Computed values

compound & symmetry & method & valence of the f ion in the Hubbard-I limit & Hubbard-I excitation energy for fⁿ → fⁿ⁺¹ + valence-band hole [eV] \\
\hline
Ce$_{2}$Ru$_{2}$Sn & Cmmm & the Hubbard-I limit (on PBEsol, with multiplets scaled to measurement) & 3 & 4.3 \\